Calculated properties

Ga₂In₂Se₃Te, neutral Se-site vacancy (VSe) (site 3 of 3) in a sheet, 32 atoms/cell; HSE06 hybrid DFT; theoretical widest gap in the density of states around EF: 1.575 eV; theoretical occupied-unoccupied gap: 1.575 eV
6R-TaSe₂, P atom occupying a Se lattice site (PSe) (site 4 of 4), P doping level: 25%; v2-sregTM; electronic density of states near the Fermi level (within about 0.4 eV): 0.410 states/eV per atom
TaMg₂N₃, (100) film, approximately 10 Å in thickness, {11-20}-oriented in the parent hexagonal frame, cadmium in place of the outermost magnesium; vdW-DF; theoretical minimum direct energy gap: 2.131 eV
W₃Ta₃C₂N₄ (space group P3m1), vanadium atom occupying a W lattice site (site 2 of 3), V doping level: 16.7%; HSE06 hybrid DFT; electronic density of states near the Fermi level (within about 0.4 eV): 0.139 states/eV per atom
Ag₅PO₄Se (space group P4/nmm), Si atom occupying a P lattice site (SiP), on 1 of 4 sublattice sites; DFT (PBEsol); energy of substitution: 0.12 eV
Zn₂Rh₂MgLi (space group P1); PET-MAD-S 1.6 (machine-learned potential); mean atomic volume: 13.8 Å^3/atom
SnPb₅S₃Se₃ (space group Pmm2), Cl atom occupying a S lattice site (ClS) (site 1 of 3), on 1 of 12 sublattice sites; r2SCAN meta-GGA; lattice parameter along the a axis: 4.287 Å; cell parameter along the b axis: 6.089 Å; c-axis length: 12.85 Å; average distance from the dopant site to its 6 nearest neighbors: 3.157 Å; volume change per atom: 0.248 %
CuPt₂ (space group R3̄m); DFT (PBEsol); mean atomic volume: 14.0 Å^3/atom
Zn₆Zr₂Sc, (10-10) film, approximately 13 Å in thickness, {11-20}-oriented in the parent hexagonal frame, magnesium in place of the outermost zinc; DFT (PBEsol); electronic density of states near the Fermi level (within about 0.2 eV): 0.881 states/eV per atom
Cd₆SSe₃Te₂ (space group Cm), neutral Te-site vacancy (VTe) (site 2 of 2), supercell size: 24 atoms, reference: pure elements; r2SCAN meta-GGA; formation energy: 2.70 eV
AgBaP (space group P6₃/mmc); HSE06 hybrid DFT; theoretical band-gap energy: 0.77 eV
MgLa3Al2 (space group P4/mmm), Zn substituting for Al, 1 in 8; r2SCAN meta-GGA; lattice parameter along the a axis: 3.813 Å; c-axis length: 11.92 Å; average distance from the dopant site to its 8 nearest neighbors: 3.260 Å; volume change per atom: -0.393 %
Hf₂Ti₅C₂N₅ (space group P1̄); r2SCAN-L; electronic density of states near the Fermi level (within about 0.4 eV): 0.333 states/eV per atom
β-GaSe (space group P6₃/mmc); r2SCAN+D3(BJ); theoretical widest gap in the density of states around EF: 1.517 eV; theoretical occupied-unoccupied gap: 1.517 eV; vs measured: band gap = 2.09 eV (hexagonal)
WCa₃O₆ (space group R3̄), S atom occupying an O lattice site (SO) (site 2 of 2), on 1 of 24 sublattice sites; r2SCAN meta-GGA; energy of substitution: 2.97 eV
Cr2Pt6B (space group Fm-3m), (111) surface, 9.2 Å film; PBEsol+DMFT; max. long-lived d moment (PM state): 4.335 μB; largest equal-time local magnetic moment of any d shell: 4.424 μB
Rh₂Zr₂SbAs (space group P4̄m2); DFT (PBEsol); Debye characteristic temperature from elastic data: 349.2 K
TaCs₂OCl₅ (space group I4mm), neutral native Cs interstitial (Csᵢ), supercell size: 36 atoms, reference: pure elements; r2SCAN+D3(BJ) (remark: doubtful: it includes the strain energy of another functional's geometry); formation energy: -1.20 eV
La2Au4GaGe3 (space group P-4m2), Si substituting for Ga, 1 in 4; HSE06 hybrid DFT; electronic density of states near the Fermi level (within about 0.4 eV): 0.296 states/eV per atom
Ti3Mo2Zn, (101) film, about 9 Å thick ({310} on the underlying cubic axes); DFT (PBEsol); workfunction: 3.46 eV
MnY₂AsO₈(100) surface (space group I4̄m2), film thickness 3.5 Å; DFT (PBEsol); surface energy γ: 0.65 J m⁻²
ilmenite NbLiO₃, Rh atom occupying a Nb lattice site (RhNb), on 1 of 8 sublattice sites; r2SCAN meta-GGA; total magnetic moment per cell: 2 μB; highest spin moment of any atom: 0.897 μB
IrGe₄ (space group P3₁21), Ru atom occupying an Ir lattice site (RuIr), on 1 of 6 sublattice sites; r2SCAN meta-GGA; energy of substitution: 0.43 eV
η-UO₃(100) surface, film thickness 7.8 Å; HSE06 hybrid DFT; theoretical minimum direct energy gap: 3.700 eV; vs measured: bulk UO3 (P21): band gap = 2.17 eV (experimental value quoted from Idriss)
Cs5Nb2S4Cl9 (space group Immm), Te substituting for Cl (site 2 of 3), 1 in 18; GW (G₀W₀@r2SCAN); theoretical occupied-unoccupied gap: 2.000 eV
Ti₃Ta₂C₅ (space group R3̄m), N atom occupying a C lattice site (NC) (next to 6 Ti), on 1 of 20 sublattice sites; BEEF-vdW; energy of substitution: -1.70 eV
ZnWO4 (space group P2/c), P substituting for Zn, 1 in 8; r2SCAN+rVV10; energy of substitution: 2.97 eV
In₃Pd₄Mg₂ (space group P3̄m1); SevenNet-0 (machine-learned potential); formation energy per atom: -0.57 eV atom⁻¹
Mn6Co5Ge (space group Cmmm); PET-OMat-S (machine-learned potential); lowest ω_opt(Γ) (< 0 if imaginary): 97.34 cm-1
SnBa₃N (space group Pm3̄m), In atom occupying a Sn lattice site (InSn), on 1 of 8 sublattice sites; r2SCAN meta-GGA; lattice parameter along the a axis: 5.541 Å; average distance from the dopant site to its 12 nearest neighbors: 3.999 Å; volume change per atom: 0.387 %
Sc6CuTeSe (space group P-6); HSE06 hybrid DFT; bulk modulus: 77 GPa
AuCu4In (space group F-43m); TASK; electronic density of states near the Fermi level (within about 0.4 eV): 0.303 states/eV per atom